According to MACE-MPA-0 (machine-learned potential), B20 manganese monosilicide (ε_[001] = +1%, uniaxial) has an average volume per atom of 12 Å3/atom. As measured, unstrained MnSi (P213) has a volume of 11.82 Å³/atom (diffraction). According to r2SCAN+D4+SOC, C2H12B2N2 (space group #14) has an average volume per atom of 7 Å3/atom. Experimentally, C2H12B2N2 (P21/c) has a volume of 7.55 Å³/atom (100 K, diffraction). According to SevenNet-l3i5+D3(BJ) (machine-learned potential), As2O2S (space group #1) (P1 atomic arrangement with 56% mixed pairs) has an average volume per atom of 20 Å3/atom. At the DFT-HSE06 level, FeSi2Zr2 (space group #12) (ε_[001] = -0.5%, uniaxial) shows an average volume per atom of 16 Å3/atom.